Simulation summary

* SrZrO<sub>3</sub> in P4/mbm: DFT (r2SCAN) gap slope with pressure 12.4 meV/GPa, theoretical gap slope with log volume -1.92 eV, theoretical least direct gap slope with log volume -0.25 eV, hydrostatic bulk modulus 155 GPa; vs experimental value: SrZrO3 (Pnma): bulk modulus = 157 GPa (powder, quoted from McKnight et al. and Knight and Bull)
* Ca3P2 in Ia-3: r2SCAN+rVV10 gap slope with pressure 4.0 meV/GPa, theoretical gap slope with log volume -0.17 eV, theoretical least direct gap slope with log volume -0.33 eV, hydrostatic bulk modulus 43.5 GPa
* Zn<sub>2</sub>(TeO<sub>3</sub>)F<sub>2</sub> in Pnma: DFT (r2SCAN) gap slope with pressure 3.0 meV/GPa, theoretical gap slope with log volume -0.24 eV, theoretical least direct gap slope with log volume -0.93 eV, hydrostatic bulk modulus 81.2 GPa
* Ba<sub>2</sub>SrMoO<sub>6</sub> in P2<sub>1</sub>/c: DFT (r2SCAN) gap slope with pressure 3.9 meV/GPa, theoretical gap slope with log volume -0.43 eV, theoretical least direct gap slope with log volume -1.77 eV, hydrostatic bulk modulus 111 GPa
* Sr<sub>2</sub>SnS<sub>4</sub> in Cmmm: r2SCAN+rVV10 gap slope with pressure 15.0 meV/GPa, theoretical gap slope with log volume -0.66 eV, theoretical least direct gap slope with log volume -0.66 eV, hydrostatic bulk modulus 43.9 GPa
* GaVO<sub>4</sub> in I-4: DFT (r2SCAN) gap slope with pressure -160 meV/GPa, theoretical gap slope with log volume 1.33 eV, theoretical least direct gap slope with log volume 2.06 eV, hydrostatic bulk modulus 8.3 GPa
* C16H12CdCl2N4O2 in C2/c: r2SCAN+rVV10 gap slope with pressure -87.0 meV/GPa, theoretical gap slope with log volume 1.18 eV, theoretical least direct gap slope with log volume 1.55 eV, hydrostatic bulk modulus 13.5 GPa
* Co<sub>2</sub>VO<sub>3</sub>(PO<sub>4</sub>) in Cm: r2SCAN+U gap slope with pressure -27.7 meV/GPa, theoretical gap slope with log volume 3.47 eV, theoretical least direct gap slope with log volume 3.14 eV, log moment slope with log volume -0.01, hydrostatic bulk modulus 125 GPa
* BaRu2O6 in P-31m: DFT (r2SCAN) gap slope with pressure -11.3 meV/GPa, theoretical gap slope with log volume 1.02 eV, theoretical least direct gap slope with log volume 0.80 eV, log moment slope with log volume 0.28, hydrostatic bulk modulus 90.5 GPa
* C7H12N2O2 in P-1: r2SCAN+rVV10 gap slope with pressure -41.9 meV/GPa, theoretical gap slope with log volume 0.65 eV, theoretical least direct gap slope with log volume 0.88 eV, hydrostatic bulk modulus 15.6 GPa
* Zn<sub>3</sub>CrN<sub>4</sub> in Pmn2<sub>1</sub>: DFT (r2SCAN) gap slope with pressure 3.5 meV/GPa, theoretical gap slope with log volume -0.60 eV, theoretical least direct gap slope with log volume -0.74 eV, hydrostatic bulk modulus 169 GPa
* Rb2GeF6 in P63mc: DFT (r2SCAN) gap slope with pressure 108 meV/GPa, theoretical gap slope with log volume -2.74 eV, theoretical least direct gap slope with log volume -2.74 eV, hydrostatic bulk modulus 25.3 GPa